DFT results

Compound	Symmetry	Case	Functional	Remark	Result	experiment
Sc4ZrN	C2/c	-	MACE-MPA-0 (machine-learned potential)	-	Voigt–Reuss–Hill shear modulus 44.87 GPa; polycrystalline Young's modulus (Hill) 111.5 GPa; Poisson's ratio from the Hill-averaged bulk and shear moduli 0.243; polycrystalline longitudinal elastic wave velocity vl 5.779 km/s; polycrystalline transverse sound velocity 3.367 km/s; elastic-constant Debye temperature TD 410.1 K	-
Cu12In3Sn	P4/mmm	-	SevenNet-l3i5 (machine-learned potential)	-	Voigt–Reuss–Hill shear modulus 24.99 GPa; polycrystalline Young's modulus (Hill) 69.78 GPa; stiffness matrix element C11 139.7 GPa; stiffness matrix element C12 98.01 GPa; stiffness matrix element C13 98.39 GPa; stiffness matrix element C33 139.8 GPa	-
ordered Sn1.5Ge2.5Pb3	Cm	-	PET-MAD-S 1.6 (machine-learned potential)	-	Voigt–Reuss–Hill shear modulus 18.55 GPa; polycrystalline Young's modulus (Hill) 48.72 GPa; Poisson's ratio from the Hill-averaged bulk and shear moduli 0.313; polycrystalline longitudinal elastic wave velocity vl 3.124 km/s; polycrystalline transverse sound velocity 1.629 km/s; elastic-constant Debye temperature TD 168.7 K	-
MgCdSe2	P-3m1	-	MACE-MPA-0 (machine-learned potential)	-	Voigt–Reuss–Hill shear modulus 19.23 GPa; polycrystalline Young's modulus (Hill) 52.31 GPa; stiffness matrix element C11 89.96 GPa; stiffness matrix element C12 50.88 GPa; stiffness matrix element C13 38.60 GPa; stiffness matrix element C33 127.4 GPa	-
LaInSe2	R3m	-	PET-OMAD-S (machine-learned potential)	-	Voigt–Reuss–Hill shear modulus 10.41 GPa; polycrystalline Young's modulus (Hill) 28.54 GPa; stiffness matrix element C11 49.91 GPa; stiffness matrix element C12 35.48 GPa; stiffness matrix element C13 28.84 GPa; stiffness matrix element C33 46.26 GPa	-
Ti3Mo5	P4/mmm	-	EAM (force field)	-	Voigt–Reuss–Hill shear modulus 93.46 GPa; polycrystalline Young's modulus (Hill) 241.7 GPa; energy relative to the Cmmm phase -2.14 meV/atom; Poisson's ratio from the Hill-averaged bulk and shear moduli 0.293; polycrystalline longitudinal elastic wave velocity vl 6.315 km/s; polycrystalline transverse sound velocity 3.416 km/s	-
Pt2NiAgAl8	P2/m	-	MACE-MPA-0 (machine-learned potential)	-	Voigt–Reuss–Hill shear modulus 28.51 GPa; polycrystalline Young's modulus (Hill) 79.19 GPa; Poisson's ratio from the Hill-averaged bulk and shear moduli 0.389; polycrystalline longitudinal elastic wave velocity vl 4.661 km/s; polycrystalline transverse sound velocity 1.987 km/s; elastic-constant Debye temperature TD 272.3 K	-
Ge5Si3	P-4m2	-	GFN1-xTB (tight binding)	-	Voigt–Reuss–Hill shear modulus 37.58 GPa; polycrystalline Young's modulus (Hill) 96.87 GPa; stiffness matrix element C11 131.2 GPa; stiffness matrix element C12 40.03 GPa; stiffness matrix element C13 58.17 GPa; stiffness matrix element C33 112.5 GPa	-
Cd3Mg3S2Te4	P3m1	-	r2SCAN meta-GGA	-	Voigt–Reuss–Hill shear modulus 14.48 GPa; polycrystalline Young's modulus (Hill) 39.11 GPa; stiffness matrix element C11 63.70 GPa; stiffness matrix element C12 34.93 GPa; stiffness matrix element C13 30.51 GPa	-
KRbSn2O3	R-3m	-	MACE-MPA-0 (machine-learned potential)	-	Voigt–Reuss–Hill shear modulus 14.93 GPa; polycrystalline Young's modulus (Hill) 36.68 GPa; stiffness matrix element C11 73.13 GPa; stiffness matrix element C12 17.89 GPa; stiffness matrix element C13 2.59 GPa; stiffness matrix element C33 32.12 GPa	-
SrPtSi3	I4mm	-	PET-OMat-S (machine-learned potential)	-	Voigt–Reuss–Hill shear modulus 49.00 GPa; polycrystalline Young's modulus (Hill) 125.7 GPa; stiffness matrix element C11 144.9 GPa; stiffness matrix element C12 68.89 GPa; stiffness matrix element C13 67.39 GPa; stiffness matrix element C33 170.3 GPa	-
ZrRu2N	P4/nmm	-	HSE06 hybrid DFT	doubtful: the cell is unstable against strain in DFT	Voigt–Reuss–Hill shear modulus 138.5 GPa; polycrystalline Young's modulus (Hill) 356.4 GPa; stiffness matrix element C11 429.1 GPa; stiffness matrix element C12 239.4 GPa; stiffness matrix element C13 171.1 GPa; stiffness matrix element C33 482.1 GPa	-
tetragonal perovskite BaZrS3	-	-	PET-MAD-S 1.6 (machine-learned potential)	-	Voigt–Reuss–Hill shear modulus 29.66 GPa; polycrystalline Young's modulus (Hill) 78.76 GPa; stiffness matrix element C11 116.5 GPa; stiffness matrix element C12 50.22 GPa; stiffness matrix element C13 50.76 GPa; stiffness matrix element C33 154.6 GPa	BaZrS3 (Pnma): Young's modulus 84.2 GPa (single crystal, nanoindentation)
dolomite-type Mg0.5Cd0.5CO3	-	-	r2SCAN meta-GGA	-	Voigt–Reuss–Hill shear modulus 52.57 GPa; polycrystalline Young's modulus (Hill) 136.7 GPa; stiffness matrix element C11 237.9 GPa; stiffness matrix element C12 90.61 GPa; stiffness matrix element C13 74.52 GPa	-
KNbSe2	P63/mmc	-	SG4	-	Voigt–Reuss–Hill shear modulus 41.25 GPa; polycrystalline Young's modulus (Hill) 101.9 GPa; stiffness matrix element C11 118.9 GPa; stiffness matrix element C12 39.44 GPa; stiffness matrix element C13 31.91 GPa	-
Zr8NiRuGa2	P422	-	DFT (PBEsol)	-	Voigt–Reuss–Hill shear modulus 28.91 GPa; polycrystalline Young's modulus (Hill) 80.26 GPa; stiffness matrix element C11 179.8 GPa; stiffness matrix element C12 106.3 GPa; stiffness matrix element C13 89.40 GPa; stiffness matrix element C33 153.8 GPa	-
AgSeO3	P21/m	-	DFT (PBEsol)	-	Voigt–Reuss–Hill shear modulus 36.39 GPa; polycrystalline Young's modulus (Hill) 95.44 GPa; Poisson's ratio from the Hill-averaged bulk and shear moduli 0.311; polycrystalline longitudinal elastic wave velocity vl 4.545 km/s; polycrystalline transverse sound velocity 2.379 km/s	-
KLaCl4	P4/mmm	-	BEEF-vdW	-	Voigt–Reuss–Hill shear modulus 12.71 GPa; polycrystalline Young's modulus (Hill) 33.13 GPa; stiffness matrix element C11 54.49 GPa; stiffness matrix element C12 29.67 GPa; stiffness matrix element C13 12.70 GPa	-
Y3GaO	Pm-3m	-	MACE-MPA-0 (machine-learned potential)	-	Voigt–Reuss–Hill shear modulus 44.43 GPa; polycrystalline Young's modulus (Hill) 112.5 GPa; stiffness matrix element C11 150.2 GPa; stiffness matrix element C12 45.30 GPa; stiffness matrix element C44 39.76 GPa; Poisson's ratio from the Hill-averaged bulk and shear moduli 0.266	-
KAuC2N2	R-3m	-	PET-OMAD-S (machine-learned potential)	-	Voigt–Reuss–Hill shear modulus 8.09 GPa; polycrystalline Young's modulus (Hill) 20.32 GPa; stiffness matrix element C11 14.93 GPa; stiffness matrix element C12 1.89 GPa; stiffness matrix element C13 16.09 GPa; stiffness matrix element C33 84.12 GPa	-
ordered Ga0.2Al0.8P0.2As0.8	Imm2	at the lattice parameters of InAl4PAs4	MACE-MPA-0 (machine-learned potential)	-	Voigt–Reuss–Hill shear modulus 35.39 GPa; polycrystalline Young's modulus (Hill) 90.05 GPa; Poisson's ratio from the Hill-averaged bulk and shear moduli 0.272; polycrystalline longitudinal elastic wave velocity vl 5.656 km/s; polycrystalline transverse sound velocity 3.164 km/s; elastic-constant Debye temperature TD 364.1 K	-
LiAgAl2Se4	I-4	at the lattice parameters of LiAgGa2Se4	DFT (PBEsol)	-	Voigt–Reuss–Hill shear modulus 18.10 GPa; polycrystalline Young's modulus (Hill) 48.13 GPa; stiffness matrix element C11 63.88 GPa; stiffness matrix element C12 37.13 GPa; stiffness matrix element C13 40.45 GPa	-
TiFe3Cd2	P4/mmm	-	PET-OMat-S (machine-learned potential)	-	Voigt–Reuss–Hill shear modulus 34.82 GPa; polycrystalline Young's modulus (Hill) 92.35 GPa; stiffness matrix element C11 114.8 GPa; stiffness matrix element C12 66.10 GPa; stiffness matrix element C13 82.77 GPa; stiffness matrix element C33 103.2 GPa	-
KHCl2	P21/m	at the lattice parameters of TlHCl2	rev-vdW-DF2	-	Voigt–Reuss–Hill shear modulus 3.66 GPa; polycrystalline Young's modulus (Hill) 9.31 GPa; Poisson's ratio from the Hill-averaged bulk and shear moduli 0.273	-
ordered Mg0.2Cd0.4Zn0.4O	Cm	-	PET-OMat-S (machine-learned potential)	-	Voigt–Reuss–Hill shear modulus 31.93 GPa; polycrystalline Young's modulus (Hill) 87.20 GPa; Poisson's ratio from the Hill-averaged bulk and shear moduli 0.366; polycrystalline longitudinal elastic wave velocity vl 5.263 km/s; polycrystalline transverse sound velocity 2.422 km/s; elastic-constant Debye temperature TD 336.9 K	-
Mn2Co5	R-3m	-	SevenNet-0 (machine-learned potential)	-	Voigt–Reuss–Hill shear modulus 92.07 GPa; polycrystalline Young's modulus (Hill) 251.7 GPa; stiffness matrix element C11 524.7 GPa; stiffness matrix element C12 301.6 GPa; stiffness matrix element C13 187.4 GPa; stiffness matrix element C33 462.5 GPa	-
Ti3PtB4	Pmmm	-	PET-OMat-S (machine-learned potential)	-	Voigt–Reuss–Hill shear modulus 162.3 GPa; polycrystalline Young's modulus (Hill) 392.0 GPa; Poisson's ratio from the Hill-averaged bulk and shear moduli 0.207; polycrystalline longitudinal elastic wave velocity vl 7.572 km/s; polycrystalline transverse sound velocity 4.601 km/s; elastic-constant Debye temperature TD 694.8 K	-
Nb5As	Cmmm	-	PET-OMat-S (machine-learned potential)	-	Voigt–Reuss–Hill shear modulus 33.11 GPa; polycrystalline Young's modulus (Hill) 93.11 GPa; Poisson's ratio from the Hill-averaged bulk and shear moduli 0.406; polycrystalline longitudinal elastic wave velocity vl 4.988 km/s; polycrystalline transverse sound velocity 1.984 km/s; elastic-constant Debye temperature TD 256.6 K	-
Hg3Zn3S2Se4	P3m1	-	PET-MAD-S 1.6 (machine-learned potential)	-	Voigt–Reuss–Hill shear modulus 19.47 GPa; polycrystalline Young's modulus (Hill) 52.28 GPa; stiffness matrix element C11 79.15 GPa; stiffness matrix element C12 42.44 GPa; stiffness matrix element C13 37.50 GPa; stiffness matrix element C33 108.7 GPa	-
RbGeBi	P63mc	-	DFT (PBEsol)	-	Voigt–Reuss–Hill shear modulus 13.41 GPa; polycrystalline Young's modulus (Hill) 34.05 GPa; stiffness matrix element C11 45.95 GPa; stiffness matrix element C12 20.96 GPa; stiffness matrix element C13 12.90 GPa; stiffness matrix element C33 38.57 GPa	-
ordered Si0.5Sn0.5	P-4m2	-	PET-OMat-S (machine-learned potential)	-	Voigt–Reuss–Hill shear modulus 28.61 GPa; polycrystalline Young's modulus (Hill) 72.71 GPa; stiffness matrix element C11 96.86 GPa; stiffness matrix element C12 24.29 GPa; stiffness matrix element C13 38.43 GPa; stiffness matrix element C33 79.66 GPa	-
Fe7Co	I4/mmm	-	SevenNet-0 (machine-learned potential)	-	Voigt–Reuss–Hill shear modulus 45.82 GPa; polycrystalline Young's modulus (Hill) 118.3 GPa; stiffness matrix element C11 235.2 GPa; stiffness matrix element C12 -10.64 GPa; stiffness matrix element C13 75.84 GPa; stiffness matrix element C33 108.1 GPa	-